Simulation summary

[PBE] tetragonal Br4K2Pd in P4/mmm, No. 123: average volume per atom = 36.0 Å3/atom [lab value: volume 33.79 Å³/atom (diffraction)]
[PBE] MAX-phase CGeNb2: heat of formation = -0.55 eV atom⁻¹
[r²SCAN+rVV10] half-Heusler BiLaPt: average volume per atom = 27.4 Å3/atom
[PBE] rhombohedral BCPSi in R3m, No. 160: bulk modulus B_0 = 180 GPa
[r²SCAN+rVV10] rhombohedral Te2TlY in R-3m, No. 166: average volume per atom = 34.3 Å3/atom
[r2SCAN] orthorhombic Ba2GaO6Ta in Cmcm, No. 63: mass density = 7.83 g/cm³, energy above the lowest-energy combination of other phases = 15 meV atom⁻¹, cohesive energy = 6.19 eV atom⁻¹
[RPBE against the same mixture] rhombohedral Ba3Ho2O6 in R-3c, No. 167, compare: mixture: ΔE_RPBE vs. competing-phase mixture = 15 meV atom⁻¹
[r²SCAN+U+rVV10] monoclinic CuF5Mn in C2/c, No. 15: maximum on-site magnetic moment = 3.29 μB, saturation magnetisation μ_0M_s = 0.00 T, min(E_non-FM) − E_FM = -26 meV per magnetic atom